Calculated properties

| Crystal | Space group | Case | Theory | Remark | Result | measured |
|---|---|---|---|---|---|---|
| GaAu2Mn | Fm-3m, no. 225 | uniaxial strain ε = +2.4% along [110] | r2SCAN+rVV10 | doubtful: the k-mesh, or the interpolation on it, may be too coarse | ΔE vs. the undeformed cell 0.825 meV per atom; uniaxial stress (+ tensile, − compressive) 0.132 GPa | - |
| Co2Pt5Ni | I4/mmm, no. 139 | - | OFR2 | - | net magnetic moment μ 0.80 Bohr magnetons per atom | - |
| ReSSe | F-43m, no. 216 | - | rev-vdW-DF2 | - | hole conductivity effective mass (directional harmonic mean) 0.528 m_0; frequency of the highest optical mode at Γ in the computed cell 463.1 1/cm | - |
| VNbZrN3 | Cm, no. 8 | - | HSE12s | - | electronic density of states near the Fermi level (within about 0.2 eV) 0.478 states/eV per atom | - |
| BiNbO4 | Cmc21 | +2.25% uniaxial strain along [010] | r²SCAN | - | mean atomic volume 14.2 A^3/atom | unstrained BiNbO4 (P-1): volume 13.55 Å³/atom (diffraction) |
| B2NP | P-4m2, no. 115 | +2% [001] uniaxial strain, lateral dimensions fixed | LDA | - | theoretical E_g^dir 0.578 eV | - |
| Ag2CaS2 | P-3m1, no. 164 | - | r²SCAN | - | mean atomic volume 20.7 A^3/atom | - |
| MoSi2-type AlCr2 | - | uniaxial strain ε = +2% along [100] | BEEF-vdW | - | wavenumber of the lowest-lying optical phonon at the Brillouin zone centre (negative if imaginary) 220.1 1/cm | - |
| ferrous oxide | Cmc21, no. 36 | with the lattice vectors of MnO | OFR2 | doubtful: the gap is so narrow that the bands may be crossed or inverted | theoretical energy gap 0.13 eV | - |
| dimagnesium tricarbide | C2/m, no. 12 | uniaxial strain ε = +3.6% along [001] | HSE06 | - | theoretical E_g^dir 2.649 eV; ΔE vs. the undeformed cell 3.308 meV per atom; uniaxial stress (+ tensile, − compressive) 2.772 GPa | - |
| RuCuCaGe2 | I-4m2, no. 119 | - | PBEsol | without LO-TO splitting | highest phonon wavenumber at q = 0 (without LO–TO splitting) 261 1/cm | - |
| SnCl2 | C2/m | - | LDA | - | wavenumber of the lowest-lying optical phonon at the Brillouin zone centre (negative if imaginary) 40.09 1/cm | - |
| In2GeTe | I-42d | +0.8% biaxial strain in the (001) plane | HISS | - | theoretical E_g^dir 0.766 eV; ΔE vs. the undeformed cell 0.880 meV per atom; direction-averaged in-plane stress σ_ip (positive for tension) 0.541 GPa | - |
| NbAgIn2 | P4/mmm | - | MACE-MPA-0 (machine-learned potential) | - | wavenumber of the lowest-lying optical phonon at the Brillouin zone centre (negative if imaginary) 88.29 1/cm | - |
| Si9C | R3m | - | r²SCAN | - | wavenumber of the lowest-lying optical phonon at the Brillouin zone centre (negative if imaginary) 88.69 1/cm | - |
| germanium ditelluride | P21/c, no. 14 | - | LDA | - | electronic density of states near the Fermi level (within about 0.4 eV) 0.303 states/eV per atom | - |